Calculated properties

chalcopyrite-type CuPN₂, Ir replacing Cu, 1-in-10 replacement
functional: AM05
calculated width of the largest electronic gap close to EF: 0.837 eV
calculated energy gap between occupied and unoccupied states: 0.408 eV

wurtzite BeO in P63mc
functional: PBEsol+SOC
calculated width of the largest electronic gap close to EF: 7.561 eV
calculated energy gap between occupied and unoccupied states: 7.561 eV
experimental value: band gap 10.6 eV (wurtzite)

Y₆ScAlN₈ in P2/m, #10
functional: HSE
calculated width of the largest electronic gap close to EF: 1.135 eV
calculated energy gap between occupied and unoccupied states: 1.135 eV

delafossite YCuO₂ in R-3m, #166, Nb replacing Cu, 25% Nb substitution
functional: DD-RSH-CAM
remark: doubtful: the cells may differ in a second way, such as a distortion that only some of them made, so their differences needn't come from the stated change
calculated width of the largest electronic gap close to EF: 0.662 eV
calculated energy gap between occupied and unoccupied states: 0.662 eV
max. atomic spin moment ms: 0.912 μB
experimental value: undoped YCuO2 (phase not stated): optical gap 3.5 eV

ZrSn₂SSe₅ in Cm, #8
functional: r2SCAN+D3(BJ)
calculated width of the largest electronic gap close to EF: 0.445 eV
calculated energy gap between occupied and unoccupied states: 0.445 eV

Ga₂Al₄N₃P₃ in Cm, #8, Si replacing Ga (4-fold site), 1-in-4 replacement
functional: r²SCAN
calculated width of the largest electronic gap close to EF: 0.586 eV
calculated energy gap between occupied and unoccupied states: 0.000 eV

SrIn2P2 in R-3m
functional: EV93
calculated width of the largest electronic gap close to EF: 0.705 eV
calculated energy gap between occupied and unoccupied states: 0.705 eV

Fr₂Pd₃Te₄ in Fmmm, #69, Sr replacing Fr, 1-in-8 replacement
functional: GGA-PBEsol
calculated width of the largest electronic gap close to EF: 0.313 eV
calculated energy gap between occupied and unoccupied states: 0.000 eV